{"compound": "Mg3Si2", "space_group": "P4/mbm", "method": "PBEsol", "resistivity at 300 K [μΩ cm]": 11.3}
{"compound": "InAl3P2As2", "space_group": "P3m1", "method": "PET-MAD-S 1.6 (machine-learned potential)", "lowest optical phonon at the zone centre (negative if imaginary) [cm⁻¹]": 52.63, "mean lattice thermal conductivity at 300 K [W/(m K)]": 33.36, "lattice thermal conductivity across the c axis at 300 K [W/(m K)]": 39.88, "lattice thermal conductivity along the c axis at 300 K [W/(m K)]": 20.32, "mean lattice thermal conductivity at 300 K with a single isotope of each element [W/(m K)]": 33.42}
{"compound": "BaAg2SiSTe3", "space_group": "Cm", "method": "BEEF-vdW", "hole mass (harmonic mean over directions) [m_e]": 0.517}
{"compound": "Ba2TlInBr5Cl", "space_group": "P1", "system": "lattice fixed to that of Sr2TlInBr5Cl", "method": "r2SCAN", "lowest optical phonon at the zone centre (negative if imaginary) [cm⁻¹]": 22.11, "mean electronic relative permittivity": 3.464, "long-wavelength refractive index (mean over directions)": 1.861}
{"compound": "Ga2Al2As2PSb", "space_group": "P2", "method": "GFN1-xTB (tight binding)", "remark": "without LO-TO splitting", "highest zone-center phonon [cm-1]": 370}
{"compound": "Ba3SrTa2Se9", "space_group": "P-3m1", "method": "PBEsol", "remark": "doubtful: the gap is so narrow that the bands may be crossed or inverted", "calculated band gap [eV]": 0.10}
{"compound": "W2IrCo", "space_group": "Pmmm", "method": "PBEsol", "lowest optical phonon at the zone centre (negative if imaginary) [cm⁻¹]": 93.97, "electron-phonon coupling constant λ": 0.333, "electrons' mean free path at 300 K [nm]": 10.42}
{"compound": "ZnMoO4", "space_group": "I41/a", "observed": "ZnMoO4 (P2/c): highest zone-centre phonon 878 cm⁻¹ (powder, FT-Raman)", "method": "PBEsol", "remark": "without LO-TO splitting", "highest zone-center phonon [cm-1]": 849}